VTa<sub>3</sub>Nb<sub>2</sub>C<sub>6</sub> (No. 156), in the HfTa<sub>3</sub>Nb<sub>2</sub>C<sub>6</sub> lattice / hybrid DFT (HSE06) / calculated VBM–CBM gap: 0.00 eV
Ge<sub>4</sub>Se<sub>3</sub>S (No. 8) / hybrid DFT (HSE06) / calculated VBM–CBM gap: 1.50 eV; vs lab value: GeS0.25Se0.75 (alloy, Pnma): band gap = 1.27 eV (nanostructure, diffuse reflectance)
NaAlI4 (I-4), on the lattice of CuAlI4 / DD-RSH-CAM / calculated VBM–CBM gap: 5.78 eV
Zn<sub>2</sub>SSe (No. 160) / LAK / calculated VBM–CBM gap: 2.49 eV
BaAuBSe3 (C2/m), at 6 GPa / DD-RSH-CAM / calculated VBM–CBM gap: 1.31 eV
Ga7NSb6 (I-4m2), on the lattice of Ga7NAs6 / hybrid DFT (HSE06) / calculated VBM–CBM gap: 0.00 eV
LaYRhGe (Amm2) / optB86b-vdW / calculated VBM–CBM gap: 0.00 eV
MgAg<sub>2</sub>SnSe<sub>4</sub> (No. 82) / TASK / calculated VBM–CBM gap: 1.20 eV
Nb2CSi (P63/mmc) / DFT (PBEsol) / calculated VBM–CBM gap: 0.00 eV
LiCuSc<sub>2</sub>Se<sub>4</sub> (No. 121), shear strain of +3.6% between the [100] and [001] directions / vdW-DF2 / calculated VBM–CBM gap: 1.53 eV
AlP<sub>3</sub> (No. 166) / hybrid DFT (HSE06) / calculated VBM–CBM gap: 0.00 eV
Cd<sub>3</sub>Pt<sub>4</sub>Cu (No. 139) / hybrid DFT (HSE06) / calculated VBM–CBM gap: 0.00 eV